Calculated properties

## MoSeTe (P3m1), -0.75% biaxial strain in the (0001) plane
PBE+D3(BJ) results
strain normal to the (0001) plane: 0.323 %

## Cd2SeTe (#160), biaxially strained by -2.4% in the (0001) plane
bond-order (force field) results
lowest optical phonon at the zone centre (negative if imaginary): 54.47 cm⁻¹

## beta′-MgAg
PET-OMAD-S (machine-learned potential) results
remark: without LO-TO splitting
highest zone-center phonon: 210 cm-1

## titanium tungsten oxide TiWO5 (#38)
PET-OMat-S (machine-learned potential) results
volume: 13.4 Å³/atom

## tetragonal CaTiO3 (I4/mcm)
PET-MAD-S 1.6 (machine-learned potential) results
volume: 11.2 Å³/atom
experiment: volume = 11.76 Å³/atom (298 K, diffraction)

## α-GeTe
HSE06 hybrid DFT results
calculated band gap: 0.80 eV
experiment: band gap = 0.6 eV (distorted rock salt)

## Pt2STe, atomically thin sheet
HSE06 hybrid DFT results
calculated band gap: 0.00 eV

## titanium tungsten chromium carbide TiWCr2C2 (#99), -0.75% uniaxial strain parallel to [110]
DFT (PBEsol) results
lattice constant a: 3.011 Å
lattice constant c: 7.020 Å
density: 9.388 g/cm³
mean distance to the nearest neighbour: 1.984 Å
shortest distance from W to its first shell of neighbours: 2.101 Å
longest distance from W to its first shell of neighbours: 2.138 Å

## InB3As4 (P-43m)
GFN1-xTB (tight binding) results
volume: 16.4 Å³/atom

## Ga2InN3 (P-3m1)
PET-OMat-S (machine-learned potential) results
shear modulus (Hill average): 105.8 GPa
Young's modulus (Hill average): 267.3 GPa
elastic constant C11: 352.1 GPa
elastic constant C12: 130.6 GPa
elastic constant C13: 79.99 GPa
elastic constant C33: 410.6 GPa

## ZrMoSe4 (P-6m2)
rev-vdW-DF2 results
volume: 22.7 Å³/atom

## Ga2SiTe (#156)
PBE+D3(BJ) results
calculated band gap: 0.00 eV

## ZrSe3, sheet, -0.8% biaxial strain in its plane
DFT-LDA results
work function: 5.28 eV

## TaSbO5 (#6)
DFT (PBE) results
electron effective mass: 0.48 m_e

## KSbCrO3 (#44)
r2SCAN meta-GGA results
magnetic moment: 0.56 μB/atom

## LiCaMg2 intermetallic (#123), biaxially strained by +2.4% in the (001) plane
DFT (PBEsol) results
remark: without LO-TO splitting
highest zone-center phonon: 324 cm-1

## Fe3Pt2Co3 intermetallic (#115), biaxially strained by +1% in the (001) plane
DFT (PBE) results
strain normal to the (001) plane: -1.221 %

## Nb3Ru2Al7 intermetallic (#69), biaxially strained by -0.5% in the (100) plane
MACE-MPA-0 (machine-learned potential) results
volume: 15.7 Å³/atom

## SnMgO2 (P4mm)
rev-vdW-DF2 results
formation energy: -1.93 eV/atom

## indium zinc tin oxide In2ZnSnO4 (#164)
DFT-LDA results
volume: 15.2 Å³/atom

## Ti2NbPt intermetallic (#225)
r2SCAN meta-GGA results
remark: without LO-TO splitting
highest zone-center phonon: 245 cm-1

## titanium vanadium oxide TiVO4 (#113)
MACE-MPA-0 (machine-learned potential) results
volume: 10.5 Å³/atom

## vanadium tin sulfide VSn2S6 (#164), at 3 GPa
HSE06 hybrid DFT results
largest spin moment on one atom: 1.204 μB

## Ag3AsSe3 (#161), biaxially strained by -2% in the (0001) plane
HSE06@PBE results
calculated band gap: 1.36 eV